DFT results

HSE06@PBE predicts that MgZn3O4(11-20) surface in P3m1 (thickness t = 6.5 Å) has a calculated minimum direct band gap of 3.569 eV. As measured, MgZn3O4 (alloy, P63mc) has a band gap of 3.83 eV (film, optical absorption).

DFT (PBEsol) predicts that the (0001) surface plane of geikielite (magnesium metatitanate) in R-3 (thickness t = 13.9 Å) has a calculated minimum direct band gap of 3.551 eV. Experiment gives bulk MgTiO3 (geikielite, R-3) a band gap of 3.7 eV.

DFT (PBEsol) predicts that ScAlO3 in C2/m has a calculated minimum direct band gap of 4.248 eV.

HSE06@PBE gives MgCdS2(11-20) surface in R3m (thickness t = 6.1 Å) a calculated minimum direct band gap of 3.364 eV.

DFT (PBEsol) gives MgZnO2(11-20) surface in P3m1 (thickness t = 9.8 Å) a calculated minimum direct band gap of 2.089 eV. Experimentally, MgZnO2 (alloy, P63mc) has a band gap of 4.5 eV (film).

r2SCAN meta-GGA gives a sheet of 2H-WSSe in P63mc (3 layers) a calculated minimum direct band gap of 0.548 eV. As measured, WSSe (alloy, P63/mmc) has an optical gap of 1.77 eV (1 layer, micro-photoluminescence peak).

HSE06@PBE predicts that a sheet of ZrPtS2Se2 in Pm (1 layer) has a calculated minimum direct band gap of 1.589 eV.

PBE+D3(BJ) predicts that GaAl2As3 in I-4m2 has a calculated minimum direct band gap of 1.415 eV.

HSE06@PBE predicts that Zn4S3Se(010) surface in Cm (thickness t = 9.8 Å) has a calculated minimum direct band gap of 3.220 eV.

rev-vdW-DF2 predicts that the (100) surface plane of Sc2O3 (scandium(III) oxide) in C2/m (thickness t = 22.5 Å) has a calculated minimum direct band gap of 3.778 eV. Experimentally, bulk Sc2O3 (cubic, Ia-3) has a band gap of 6.0 eV.

HSE06@PBE predicts that rhombohedral BiAlO3(11-20) surface (thickness t = 8.1 Å) has a calculated minimum direct band gap of 4.072 eV.

PBE+D4 gives BO2N in Pmm2 a calculated minimum direct band gap of 0.327 eV.

r2SCAN+rVV10 predicts that an ultrathin sheet of GeBiSbTe4 in R3m (1-layer-thick film) has a calculated minimum direct band gap of 1.023 eV. As measured, bulk GeBiSbTe4 (trigonal, R-3m) has a band gap of 0.2 eV.

DFT (PBEsol) predicts that AgCuO(100) surface in P4_322 (thickness t = 4.4 Å) has a calculated minimum direct band gap of 0.243 eV.

rSCAN gives MoSeTe in P6_3mc a calculated minimum direct band gap of 1.362 eV.

HSEsol predicts that CdPdO2(110) surface in Pmna (thickness t = 5.3 Å) has a calculated minimum direct band gap of 2.230 eV.

DFT (PBE) predicts that the (010) surface plane of HfZrO4 (HZO) in Pmmn (thickness t = 5.4 Å) has a calculated minimum direct band gap of 2.567 eV.

PBE0@PBE gives Ga5P2As2Sb(010) surface in Cm (thickness t = 8.0 Å) a calculated minimum direct band gap of 2.538 eV.

LDA (VWN) gives an ultrathin sheet of 1T-hafnium diselenide (N = 4 layers) a calculated minimum direct band gap of 1.252 eV. Experiment gives bulk HfSe2 (1T, P-3m1) a smallest direct gap of 2.02 eV (reflectivity).

DFT (PBEsol) predicts that Cd2Hg3Se2Te3(100) surface in Imm2 (thickness t = 9.0 Å) has a calculated minimum direct band gap of 0.712 eV.

DFT (PBE) gives the (0001) surface plane of Y2O3 (yttrium(III) oxide) in R-3c (thickness t = 15.2 Å) a calculated minimum direct band gap of 2.331 eV. As measured, bulk Y2O3 (cubic, Ia-3) has a band gap of 5.6 eV.

HSE06@PBE gives rocksalt sodium fluoride(001) surface in Fm-3m (thickness t = 11.3 Å) a calculated minimum direct band gap of 7.850 eV. In experiments on bulk NaF (Fm-3m), the band gap is 11.5 eV (approximate value).

RPBE predicts that ferroelectric LiNbO3 in R3c has a calculated minimum direct band gap of 3.502 eV. When it is measured, the smallest direct gap is 4.0 eV (single crystal, 298 K, direct transition).

PBE+D3 predicts that BiSbSTe2 in C2/m has a calculated minimum direct band gap of 0.156 eV.

r2SCAN meta-GGA predicts that WSn2 in P6222 has a calculated minimum direct band gap of 0.530 eV.

DFT (PBE) predicts that GeSiO4 in P2_1/c has a calculated minimum direct band gap of 2.688 eV.

RPBE predicts that GeSiN2O(100) surface in P2_1 (thickness t = 9.7 Å) has a calculated minimum direct band gap of 2.981 eV.

DFT-LDA gives GaAlO3(10-11) surface in R-3 (thickness t = 8.1 Å) a calculated minimum direct band gap of 2.583 eV. When GaAlO3 (alloy, R-3c) is measured, the band gap is 6.45 eV (film, XPS energy-loss onset).

HSE06@PBE predicts that Y2OTe2(11-20) surface in P-6m2 (thickness t = 4.0 Å) has a calculated minimum direct band gap of 1.800 eV.

HSE06@PBE predicts that InGaS3(010) surface in Cm (thickness t = 5.7 Å) has a calculated minimum direct band gap of 2.330 eV. When bulk InGaS3 (P61) is measured, the band gap is 2.73 eV (imaging spectroscopic ellipsometry).

PBEsol+D3(BJ) predicts that orthorhombic tridymite (silicon dioxide) in C222_1 has a calculated minimum direct band gap of 5.632 eV. Experiment gives SiO2 (P42/mnm) an optical gap of 8.75 eV (single crystal, 290 K, optical absorption threshold).

rVV10 predicts that an ultrathin sheet of α-germanium monosulfide (N = 4 layers) has a calculated minimum direct band gap of 1.472 eV. Experimentally, bulk GeS (Pnma) has a smallest direct gap of 1.7 eV (single crystal, 20 K, photoreflectance).